Calculated properties

* Zn3MgO4 (P3m1, #156), +1% (0001) biaxial strain: rigid-ion Morse (force field) energy difference ΔE with respect to the unstrained lattice 1.162 meV/atom, mean biaxial stress (tension positive) 1.546 GPa
* AlGa4N5 (I-4m2, #119): HSEsol calculated direct band gap 3.131 eV; vs experiment: Al0.2Ga0.8N (alloy, wurtzite, P63mc): band gap = 3.88 eV (film, 295 K, optical transmission)
* SnZr2SiO8 (I-4m2, #119): GGA-PBEsol directional harmonic mean hole mass ⟨1/m_h*⟩⁻¹ 2.916 m₀
* BaCaRu2O6 (P4/mmm): GGA-PBE volume 12.6 Å³ per atom
* PtVSi (F-43m, #216): r²SCAN (remark: doubtful: it includes the strain energy of another functional's geometry) E_f -0.56 eV atom⁻¹
* MgZnSe2 (R3m), +1.5% uniaxial strain along [11-20]: GGA-PBEsol mean ε_trans -0.487 %
* AlGaIn2O4 (P-3m1, #164): r²SCAN (remark: doubtful: it includes the strain energy of another functional's geometry) E_f -2.00 eV atom⁻¹
* Ga4TeSe2S (P3m1, #156), -4.5% biaxial strain parallel to (0001), zero out-of-plane strain: PBE+D3(BJ) minimum optical phonon frequency ω_min at the Γ point (imaginary modes negative) 25.61 cm^-1
* Mo2Se3Te (P3m1, #156), -0.75% (0001) biaxial strain: PBE+D3(BJ) (remark: doubtful) ε_∞ (isotropic average) 15.62, zero-frequency electronic refractive index (directional average) 3.952
* ZnCdSe2 (P3m1, #156), -1% [1-100] uniaxial strain: Stillinger-Weber (force field) volume 25.0 Å³ per atom
* Ti2SrBaO6 (P4mm, #99): MACE-MPA-0 (machine-learned potential) E_f -3.26 eV atom⁻¹
* BaGeSi (R3m, #160): GGA-PBE ρ 4.569 g/cm³, ⟨d_NN⟩ 2.850 angstrom, lattice parameter a 4.102 angstrom, unit-cell parameter c 17.81 angstrom, mean distance between the barium site and the 8 closest atoms 3.434 angstrom
* PbMgSSe (P3m1, #156): GGA-PBEsol volume 30.0 Å³ per atom
* Sn3CdS4 (C2/m): rev-vdW-DF2 (remark: doubtful: the gap is so narrow that the bands may be inverted) electron effective mass 0.58 m₀
* Ag2Co2MnMg (P21/m, #11), -1.5% [001] uniaxial strain: GGA-PBEsol density of electronic states g(E) within roughly 0.4 eV on either side of the Fermi level 0.952 states/eV per atom, electron spin polarization in an energy window around E_F -19.36 %, max. atomic spin moment m_s 2.749 μB, energy difference ΔE with respect to the unstrained lattice 0.698 meV/atom, uniaxial stress (+ tensile, − compressive) -0.517 GPa
* NbTaNa2O6 (Fm-3m, #225): LAK E_f -2.90 eV atom⁻¹
* Cr2F5 (C2/c), spins ferromagnetic: GGA-PBE volume 13.4 Å³ per atom; vs experiment: Cr2F5 (C2/c): volume = 12.85 Å³/atom (diffraction)
* HgCdSSe (P3m1, #156), -1% (0001) biaxial strain: LDA minimum optical phonon frequency ω_min at the Γ point (imaginary modes negative) 26.58 cm^-1
* GeSiO4 (I-4, #82), -3% [100] uniaxial strain: GGA-PBEsol calculated bandgap energy 4.60 eV
* Ge (P43212, #96): GFN1-xTB (tight binding) calculated bandgap energy 0.57 eV
* TaVSe4 (Cmmm, #65): PET-OMat-S (machine-learned potential) (remark: without LO-TO splitting) top zone-centre optical mode 277 cm^-1
* SiSb (P63/mmc, #194): GGA-PBEsol (remark: doubtful) density of electronic states g(E) within roughly 0.2 eV on either side of the Fermi level 0.173 states/eV per atom, mean Fermi velocity ⟨v_F⟩ 5.908 10⁵ m/s
* Sc2RhLi (Fm-3m, #225): MS2 density of electronic states g(E) within roughly 0.2 eV on either side of the Fermi level 0.610 states/eV per atom, mean Fermi velocity ⟨v_F⟩ 4.026 10⁵ m/s
* Ti2HfBa3O9 (P4/mmm, #123), -1% [001] uniaxial strain: GGA-PBE mean ε_trans 0.245 %
* TiWC2 (Pmm2): MACE-MPA-0 (machine-learned potential) minimum optical phonon frequency ω_min at the Γ point (imaginary modes negative) 161.2 cm^-1
* TaHf3C4 (Pm-3m, #221): r²SCAN bulk elastic modulus 277 GPa
* Pt3NiGeSi3 (Pm): r2SCAN+SOC density of electronic states g(E) within roughly 0.2 eV on either side of the Fermi level 0.264 states/eV per atom
* W2Hf2N5 (C2/m, #12), +4.5% (001) biaxial strain: LDA lattice parameter a 10.01 angstrom, cell parameter along the b axis 4.422 angstrom, unit-cell parameter c 6.768 angstrom, ρ 12.57 g/cm³, ⟨d_NN⟩ 2.097 angstrom, minimum first-shell coordination distance d_min of N 2.016 angstrom
* Pb2SnTiO6 (Pmm2): GGA-PBE directional harmonic mean hole mass ⟨1/m_h*⟩⁻¹ 0.546 m₀
* GeSi6C (Pm, #6): GGA-PBEsol lattice parameter a 6.054 angstrom, cell parameter along the b axis 3.625 angstrom, unit-cell parameter c 6.383 angstrom, ρ 3.001 g/cm³, ⟨d_NN⟩ 2.145 angstrom, cell angle beta (conventional cell) 90.52 deg
* NiPSe3 (R3, #146): TASK net magnetic moment μ 0.00 μB per atom
* WMoS3Se, sheet, +0.8% uniaxial strain in its plane, at right angles to a shortest lattice vector: PBE0@PBE calculated direct band gap 2.823 eV